BiSbTe3, two-dimensional structure, -1.5% in-plane biaxial strain / HSE06@PBE / calculated bandgap energy 1.23 eV
wurtzite copper monochloride (space group P63mc) / DFT (PBE) / lowest zone-center optical phonon frequency (negative if imaginary) 25.53 cm⁻¹
BaSr2Ti3O9 (space group P-3m1), +2% biaxial strain in the (0001) plane / DFT (PBE) / cell volume per atom 12.9 Å³ per atom
AgGaOS (space group P3m1) / DFT (PBEsol) / cell volume per atom 16.3 Å³ per atom
ordered Hg0.25Zn0.75Te (space group Cm) / DFT (PBEsol) / density 6.421 g/cm3 / average nearest-neighbor distance 2.646 Å / cell length a 16.17 Å / cell parameter along the b axis 4.344 Å / c 7.535 Å / conventional-cell β 117.6 deg
PtNiSi2 (space group Pmn21) / DFT (PBE) / cell volume per atom 13.9 Å³ per atom
zinc metasilicate (ZnSiO3) (space group Ibam), initial space group: Ibam / DFT (r2SCAN) / calculated bandgap energy 4.00 eV
matlockite (PbFCl) (space group P4/nmm), +3% biaxial strain in the (001) plane, other dimensions held / HSE06@PBE / calculated bandgap energy 4.41 eV; vs experiment: unstrained PbFCl (P4/nmm): band gap 5.2 eV (single crystal, reflection spectroscopy)